DFT results

Formula; Symmetry; Theory; Remark; Top optical phonon [cm⁻¹]; observed
CoNiCu; P4/nmm; MACE-MPA-0 (machine-learned potential); without LO-TO splitting; 247; -
tetragonal TaW2Mo13; P4/mmm; PET-MAD-S 1.6 (machine-learned potential); without LO-TO splitting; 228; -
tetragonal ordered Hg0.5Zn0.5Se0.25Te0.75; P-4m2; MACE-MPA-0 (machine-learned potential); without LO-TO splitting; 180; -
CsBe2I5; C2; GAM; without LO-TO splitting; 457; -
tetragonal URuGa5; P4/mmm; DFT-PBEsol; "not the ground state; without LO-TO splitting"; 267; -
Zr3PtNiAgAl3; P-6; DFT-PBEsol; without LO-TO splitting; 334; -
orthorhombic SrPdSn4; Cmcm; PET-OMAD-S (machine-learned potential); without LO-TO splitting; 173; -
trigonal VPt2Se5Te; P3m1; r2SCAN+rVV10; without LO-TO splitting; 244; -
hexagonal ordered Rb2K0.5Na0.5As; P-6m2; PET-OMAD-S (machine-learned potential); without LO-TO splitting; 148; -
tetragonal CaLaCo4As4; P4/mmm; DFT-HSE06; without LO-TO splitting; 269; -
orthorhombic Ti5In; Cmmm; PET-MAD-S 1.6 (machine-learned potential); without LO-TO splitting; 231; -
Mn3Pd2Ni; Imma; PET-OMat-S (machine-learned potential); without LO-TO splitting; 230; -
AgAu4Sn; F-43m; SevenNet-l3i5 (machine-learned potential); without LO-TO splitting; 204; -
CsAuC2; P42/mmc; PET-OMat-S+D3(BJ) (machine-learned potential); without LO-TO splitting; 1979; CsAuC2 (P4/mmm): highest zone-centre phonon 1993 cm⁻¹ (powder, Raman)
Sc4RhAg3; P4/mmm; DFT-HSE06; without LO-TO splitting; 251; -
rhombohedral LaFI2; R3m; SevenNet-0+D3(BJ) (machine-learned potential); without LO-TO splitting; 205; -
orthorhombic ordered In0.2Ga0.8P0.8Sb0.2; Imm2; DFT-PBEsol; without LO-TO splitting; 370; -
cubic MgFeIr2; Fm-3m; PET-OMat-S (machine-learned potential); without LO-TO splitting; 348; -
orthorhombic SrMgO2; Cmcm; rigid-ion Morse (force field); without LO-TO splitting; 697; -
trigonal GaAl2Bi3; P3m1; PET-OMat-S (machine-learned potential); without LO-TO splitting; 280; -
monoclinic HfSn2S6; C2/m; MACE-MPA-0+D3(BJ) (machine-learned potential); without LO-TO splitting; 336; -
monoclinic Sn4Ge7C5; Pm; PET-OMat-S (machine-learned potential); without LO-TO splitting; 1078; -
orthorhombic CoPtSi2; Pmc2_1; HISS; without LO-TO splitting; 476; -
YTi2Ru3; P4/mmm; MACE-MPA-0 (machine-learned potential); without LO-TO splitting; 291; -